Calculated properties

| formula | space group | case | method | remark | result | experiment |
|---|---|---|---|---|---|---|
| MnZnSc$_4$Se$_8$ | F$\bar{4}$3m | - | DFT-r2SCAN | - | atomic volume 24.2 A^3/atom | - |
| C$_3$H$_{20}$Cl$_2$N$_2$O$_5$Pt | P$\bar{1}$ | at 1 GPa | MACE-MPA-0+D3(BJ) (machine-learned potential) | - | minimum optical phonon frequency ω$_{min}$ at the Γ point (imaginary modes negative) -116.5 cm-1 | - |
| C6H28N6S6Sn2 | P-1 | - | DFT-HSE06 | - | theoretical E$_g$ 3.97 eV | - |
| Hf$_2$SiNi$_4$Ge$_4$ | Immm | - | DFT-HSE06 | - | enthalpy of formation -0.40 eV atom⁻¹ | - |
| CaCuCl$_6$ | R$\bar{3}$ | - | DFT-r2SCAN | doubtful: the average over energy may be far from the value at the Fermi level itself, and can even change the other way | DOS near E$_F$ (about ±0.2 eV) 0.896 states/eV per atom | - |
| LaC$_2$ | Fm$\bar{3}$m | - | DFT-r2SCAN | - | enthalpy of formation 1.83 eV atom⁻¹ | LaC2 (I4/mmm): formation enthalpy = -17 kcal/mol (298 K) |
| KSbF$_4$ | C2 | - | DFT-r2SCAN | - | atomic volume 17.7 A^3/atom | KSbF4 (Pmmn): volume = 17.79 Å³/atom (diffraction) |
| In2AlN2As | Cm | - | DFT-r2SCAN | - | density 5.888 g/cm3; mean distance to the closest neighbouring atom 2.095 angstrom; lattice constant a 12.15 angstrom; lattice parameter b 3.544 angstrom; lattice parameter c 5.093 angstrom; interaxial angle β in the conventional cell 112.4 ° | - |
| Ge$_2$SnSSe$_2$ | C2 | C2 order with 50% unlike pairs | DFT-PBEsol | doubtful: it relaxed to a cell whose proportions differ from the given one's by over 8% | energy relative to the Imm2 ordering -2.249 meV per atom | - |
| Sn$_3$TeS$_3$Se$_2$ | P3m1 | - | HSE06+D3(BJ) | - | DOS near E$_F$ (about ±0.2 eV) 0.098 states/eV per atom | - |
| BaNiGe$_3$ | I4mm | - | DFT-r2SCAN | - | enthalpy of formation -0.45 eV atom⁻¹ | - |
| Kr | Fm-3m | +3% biaxial strain in the (111) plane, other dimensions held | SCAN | - | CBM effective mass 0.54 m_e | unstrained Kr (solid, Fm-3m): electron mass = 0.5 m_e (from Wannier series of methyl iodide impurity, impurity absorption spectra) |
| WVO$_4$ | I4$_1$md | +3% uniaxial strain along [100] | MACE-MPA-0 (machine-learned potential) | - | atomic volume 11.7 A^3/atom | - |
| Mn$_4$N | Pm$\bar{3}$m | +1.5% biaxial strain in the (110) plane | DFT-PBEsol | doubtful: the run may have ended in a false, metastable or unconverged electronic or spin state | magnetization M 0.29 μB/atom | unstrained Mn4N (Pm-3m): saturation moment per atom = 0.22 μB |
| C$_4$O$_2$Se$_4$ | P2$_1$/c | - | PBEsol+D3(BJ) | - | theoretical minimum vertical band gap 2.533 eV | - |
| Sr$_2$SnP$_2$ | Immm | - | DFT-PBEsol | - | enthalpy of formation -0.83 eV atom⁻¹ | - |